crystal & symmetry & functional & remark & energy of formation [eV/atom] & lab value \\
\hline
Pd$_{5}$Al & Pnma, #62 & r²SCAN+rVV10//rev-vdW-DF2 & counts from a falsely ferromagnetic state of an element & -0.46 & - \\
Mo$_{2}$N & I4$_{1}$/amd, #141 & r²SCAN & - & -0.32 & formation enthalpy = -69.61 kJ/mol (powder, 298 K, combustion calorimetry) \\
CrB-type NbB & - & r²SCAN+rVV10//rev-vdW-DF2 & not checked against measurements & -0.86 & - \\
Mo3Si & Pm-3n & r²SCAN & - & -0.33 & formation enthalpy = -116.4 kJ/mol (cubic) \\